orthorhombic Al₂Cu₂PtRu (#42) / DFT-PBEsol / formation energy per atom -0.1 eV per atom
hexagonal Al₅Mo (#182) / r2SCAN+rVV10 / cell volume per atom 15 Å³/atom [lab value: volume 15.43 Å³/atom (diffraction)]
tetragonal Al₅Rh₂Ta (#139), pressure: 6 GPa / PET-OMAD-S (machine-learned potential) / cell volume per atom 14 Å³/atom
cubic CoNiSn (#216) / MS-PBEl (remark: not the ground state; doubtful) / cell volume per atom 16 Å³/atom [lab value: CoNiSn (P63/mmc): volume 12.76 Å³/atom (diffraction)]
monoclinic HgPb₂Sn₃Te₆ (#12) / DFT-r2SCAN / formation energy per atom -0.3 eV per atom
Ac2SeTeF2 (P-3m1) / DFT-PBEsol / static dielectric constant ε_0 17
RhSnTe (P21/c), +3% biaxial strain in the (010) plane / SCAN / calculated E_g^dir 0.500 eV
monoclinic Pb₃S₆Sn₂Zn (#12) / DFT-PBEsol / crystallographic density D_x 6.585 g/cm3 / mean nearest-neighbor separation 2.673 Å / lattice parameter a 17.83 Å / b 4.080 Å / c-axis lattice parameter 8.153 Å / β angle of the conventional unit cell 108.3 deg